- Sm3B2N4 (Immm): PBE bulk modulus 154 GPa
- scheelite-type HfGeO4: PBE bulk modulus 210 GPa [expt.: bulk modulus 242 GPa (high-pressure angle-dispersive powder X-ray diffraction)]
- Al3CoLa (I4mm), no spin: r2SCAN bulk modulus 89 GPa
- GdB2C (I41/amd): r2SCAN bulk modulus 155 GPa
- GdIr3BeB (P63/mmc): r2SCAN bulk modulus 232 GPa
- Cs2Tl4Se3 (C2/m): r²SCAN+rVV10 bulk modulus 15 GPa
- Lu2S3 (Fddd): PBE bulk modulus 51 GPa
- LiGe2N3 (Cmc21): r2SCAN bulk modulus 136 GPa
- Zn2Au5MnCs (P1): r2SCAN bulk modulus 60 GPa
- TlHgSi5As3 (R3m): r²SCAN+rVV10 bulk modulus 29 GPa
- Yb2AlSi2 (P4/mbm): r2SCAN bulk modulus 76 GPa
- SnLuGe (Cmcm): r2SCAN bulk modulus 75 GPa